{"formula": "MoSeTe", "sg": "R3m", "xc": "PBE+D3(BJ)", "formation energy per atom [eV atom⁻¹]": -0.45}
{"formula": "wurtzite CuI", "sg": "P63mc", "xc": "GGA-PBEsol", "cell volume per atom [A^3/atom]": 26.5, "experimental value": "volume 28.51 Å³/atom (diffraction)"}
{"formula": "Te", "sg": "P3221", "xc": "HSE06@PBE", "computed lowest direct bandgap [eV]": 1.217, "experimental value": "Te (hexagonal, P3121): band gap 0.33 eV"}
{"formula": "Ta4NiC3", "sg": "P63/mmc", "xc": "GGA-PBE", "net spin moment [μB/atom]": 0.00}
{"formula": "PbSi2C3", "sg": "P3m1", "xc": "PBEsol+D3", "lowest optical phonon frequency at Γ (imaginary shown as negative) [cm^-1]": 104.7}
{"formula": "LiBiTiSnO6", "sg": "R3", "case": "+2.25% uniaxial strain along [11-20]", "xc": "HSEsol", "computed lowest direct bandgap [eV]": 3.725}
{"formula": "perovskite CsCdF3", "xc": "r²SCAN", "formation energy per atom [eV atom⁻¹]": -2.73}
{"formula": "CsHgNiF6", "sg": "Imma", "xc": "r²SCAN", "highest spin moment of any atom [μ_B]": 2.170}
{"formula": "rock salt VO", "sg": "Fm-3m", "xc": "r²SCAN", "density of states at the Fermi level [states/eV per atom]": 1.158, "mean Fermi velocity ⟨vF⟩ [10⁵ m/s]": 4.271}
{"formula": "NaAsNBr", "sg": "R3m", "xc": "r²SCAN", "cell volume per atom [A^3/atom]": 17.2}
{"formula": "La2Ag4AlGa", "sg": "R-3m", "case": "on the lattice of La2Ag4PbGa", "xc": "LDA", "average nearest-neighbor distance [Å]": 2.951, "mean bond length between the Al site and its 14 nearest neighbours [Å]": 3.224}
{"formula": "Ta2TiSi6", "sg": "C222", "case": "-3% uniaxial strain along [010], other dimensions held", "xc": "GGA-PBEsol", "average nearest-neighbor distance [Å]": 2.543, "shortest Ta–neighbor distance in the first coordination shell [Å]": 2.586, "longest Ta bond length in the first coordination shell [Å]": 2.744}
{"formula": "Sn2SbTaO6", "sg": "Amm2", "xc": "LDA+U", "hole effective mass (harmonic mean over directions) [m₀]": 0.650}
{"formula": "PdCu5Sn2", "sg": "Pm", "case": "-1% uniaxial strain along [100]", "xc": "LAK", "electronic density of states near the Fermi level (within about 0.2 eV) [states/eV per atom]": 0.292}
{"formula": "SnSTe", "sg": "R3m", "xc": "r²SCAN", "lattice constant a [Å]": 3.624, "c lattice constant [Å]": 22.12, "theoretical density [g/cm³]": 5.512, "average nearest-neighbor distance [Å]": 2.814}
{"formula": "Ba3WO6", "sg": "R-3", "case": "+0.8% biaxial strain in the (0001) plane", "xc": "r²SCAN", "remark": "doubtful", "hole effective mass (harmonic mean over directions) [m₀]": 4.159}
{"formula": "NaSbBr2Cl2", "sg": "Pm", "case": "+1% biaxial strain in the (100) plane", "xc": "PET-MAD-S 1.6+D3(BJ) (machine-learned potential)", "cell volume per atom [A^3/atom]": 29.5}
{"formula": "Ag2IBr", "sg": "Amm2", "xc": "PET-MAD-S 1.6 (machine-learned potential)", "cell volume per atom [A^3/atom]": 28.0}
{"formula": "TaNb2P3", "sg": "Cc", "xc": "GGA-PBEsol", "formation energy per atom [eV atom⁻¹]": -1.09}
{"formula": "NaPtInPb", "sg": "F-43m", "xc": "GGA-PBE", "cell volume per atom [A^3/atom]": 21.9}
{"formula": "HfZrGe2O8", "sg": "I-4", "xc": "MACE-MPA-0 (machine-learned potential)", "stiffness matrix element C44 [GPa]": 72.73}
{"formula": "Be2TaVC2", "sg": "P-6m2", "xc": "MACE-MPA-0 (machine-learned potential)", "remark": "without LO-TO splitting", "ω_max(Γ) [cm^-1]": 787}
{"formula": "SnPb2S3", "sg": "I4/mmm", "xc": "AM05+SOC", "cell volume per atom [A^3/atom]": 25.0}
{"formula": "cubic ZrO2", "case": "at 6 GPa", "xc": "PBE0", "computed Eg [eV]": 5.87, "experimental value": "ZrO2 (cubic fluorite, Fm-3m) at ambient pressure: band gap 5.8 eV (indirect)"}